Crystal & Symmetry & Case & experiment & Functional & Remark & Result \\
\hline
TlMo3Te3 & P63/m & - & - & GGA-PBEsol & - & calculated electronic band gap 0.00 eV \\
C49-titanium disilicide & - & under +1.5% of biaxial strain in the (010) plane & TiSi2 (Cmcm): a = 3.55, b = 13.49, c = 3.55 Å (film, X-ray diffraction, on the paper's own axes) & GGA-PBE & - & a 3.600 Å; b-axis length 13.43 Å; unit cell dimension c 3.632 Å \\
cubic rhenium trioxide & - & neutral oxygen vacancy (V_O), 32-atom cell & - & r²SCAN & doubtful & density of states N(E) averaged over approximately EF ± 0.4 eV 0.303 states/eV per atom \\
Ni2GeSi & Pmc21 & - & - & GGA-PBE & - & volume per atom 13.0 Å³/atom \\